Within r²SCAN+rVV10, wurtzite AlN with 8.33% Ti on the cation sublattice and 8.33% C on the anion sublattice (fully relaxed, single Al44Ti4C4N44 SQS) (remark: not checked against measurements) is found to have an a-axis lattice constant of 3.138 Å and a lattice constant c of 4.976 Å.
Within PBEsol, GaN:B (20.8 cat%), layered hexagonal structure with the layers fixed flat (fully relaxed, single Ga38B10N48 SQS) (remark: not checked against measurements) is found to have an a-axis lattice constant of 3.078 Å and a lattice constant c of 5.371 Å.
Within r²SCAN+rVV10, a Ruddlesden-Popper Sr3Ti2O7 supercell (2 f.u.) in which Sn replaces 2 of the Ti atoms (lowest arrangement found, stress-free, space group P21/m, the ideal Ruddlesden-Popper cell's axes a ≤ b) (remark: not checked against measurements) is found to have an a-axis lattice constant of 3.976 Å, a b-axis lattice constant of 3.976 Å, a lattice parameter c of 20.412 Å, a V_cell/Z of 161.35 Å3, a mean bridging-anion bond angle between neighbouring octahedra of 171.1 ° and a maximum deviation of the cell angles from 90° of 0.3 °.
In the lab, CaAl2Si2 (P-3m1) shows a = 4.137, c = 7.131 Å (trigonal CaAl2Si2-type, 298 K, single crystal X-ray diffraction). CaAl2Si2 in P-3m1, No. 164 was studied in r2SCAN, where its cell parameter a equals 4.138 Å and its lattice parameter c equals 7.105 Å.